C2H3InO5 (I-42d): theory against experiment

### Volume
| source | value | notes |
|---|---|---|
| r²SCAN+rVV10 | 10.57 Å³/atom | calculated |
| r²SCAN | 10.85 Å³/atom | calculated |
| expt. | 10.66 Å³/atom | 298 K, diffraction |